Computed values

Formula, Space group, Case, experiment, Method, Result
GaAl5PAs5, #156, (0001) plane strained biaxially by -2.4%, -, evGW0@r²SCAN, computed minimum direct energy gap 2.738 eV
MgZnO2, #115, "(001) in-plane biaxial strain of +2%, no out-of-plane cell relaxation", "MgZnO2 (alloy, P63mc): band gap = 4.5 eV (film)", GGA-PBEsol, computed minimum direct energy gap 1.571 eV
Au2S, Pn-3m, -0.8% uniaxial strain along [111], -, DD-r²SCANH, computed minimum direct energy gap 3.245 eV
rock salt strontium monoxide, -, -, "smallest direct gap = 5.79 eV (NaCl structure, 2 K, at X)", GGA-PBEsol, computed minimum direct energy gap 3.236 eV
InPSSe3, #1, -, -, r²SCANh, computed minimum direct energy gap 2.984 eV
Ba2TcH7, #8, "[001], [010] shear strain component = +2.25%", -, B1WC, computed minimum direct energy gap 2.876 eV; elastic strain energy 0.203 meV/atom; shear stress σs 0.198 GPa
YAl3O6, #146, "uniaxial ε_[0001] = +2.25%, ε⊥ = 0", -, HISS, "computed minimum direct energy gap 8.206 eV; elastic strain energy 4.931 meV/atom; σ (uniaxial, tension positive) 7.383 GPa"
CaAl2O4 (calcium monoaluminate), #11, (001) plane strained biaxially by +1.6%, -, HLE17, computed minimum direct energy gap 6.394 eV
BaZn2P2, #164, -, -, rev-vdW-DF2, computed minimum direct energy gap 0.626 eV
AgInTe2O8, #12, -, -, GGA-PBEsol, computed minimum direct energy gap 0.656 eV
PbBiO2F, #11, -0.75% uniaxial deformation along [001], -, mBJ, computed minimum direct energy gap 3.306 eV
Au2BrI, P-421m, -, -, DD-r²SCANH+SOC, computed minimum direct energy gap 2.766 eV
Li2YO6I, #148, pressurized to 8 GPa, -, WC, computed minimum direct energy gap 3.376 eV
SnPt3S8, #164, -, -, HSE06+D3(BJ), computed minimum direct energy gap 1.709 eV; directionally averaged hole effective mass (harmonic mean) 1.168 m₀
Ti3Si4C7, R3m, -2% biaxial strain in the (10-10) plane, -, DD-r²SCANH, computed minimum direct energy gap 1.792 eV
In2H2O2SeS, #6, -, -, mBEEF, computed minimum direct energy gap 1.675 eV